| compound | space group | system | theory | remark | result | lab value |
|---|---|---|---|---|---|---|
| V<sub>2</sub>NiRb<sub>4</sub>O<sub>6</sub> | C2/m, monoclinic | - | PBE+U | - | formation enthalpy -1.7 eV per atom | - |
| face-centered cubic tantalum metal | - | - | PW91 | - | mean atomic volume 19 Å^3/atom | Ta (P-421m): volume = 18.41 Å³/atom (diffraction) |
| Al<sub>6</sub>AgCo<sub>3</sub>Ir<sub>2</sub> | P-3m1, trigonal | - | PET-OMat-S (machine-learned potential) | - | shear modulus (VRH average) 55.51 GPa; Hill-averaged Young's modulus 149.9 GPa; C<sub>11</sub> 282.2 GPa; C<sub>12</sub> 127.9 GPa; C<sub>13</sub> 102.8 GPa; C<sub>33</sub> 274.7 GPa | - |
| elemental selenium (Se) | P3<sub>1</sub>21, trigonal | uniaxially strained by +2% along [0001], zero transverse strain | PBE+D3(BJ) | - | E<sub>strain</sub> 2.364 meV per atom; uniaxial stress σ (positive in tension) 1.987 GPa | - |
| MoV<sub>2</sub>TaO<sub>6</sub> | R3, rhombohedral | uniaxial [0001] strain of -0.5% | PBEsol | - | magnetization M 0.3 μB per atom | - |
| InNaSe<sub>2</sub> | R-3m, rhombohedral | uniaxial [1-100] strain of +1.2% | revPBE+D3(BJ) | - | lowest optical phonon frequency at Γ (imaginary shown as negative) 101.5 cm-1 | - |
| ordered AlP<sub>0.5</sub>As<sub>0.5</sub> | P-4m2, tetragonal | - | PBE | without LO-TO splitting | top zone-centre optical mode 403 cm-1 | - |
| Ni<sub>7</sub>Fe<sub>3</sub>Mn<sub>2</sub> | Fmmm, orthorhombic | biaxially strained by -1% in the (001) plane | PBEsol | - | mean atomic volume 11 Å^3/atom | - |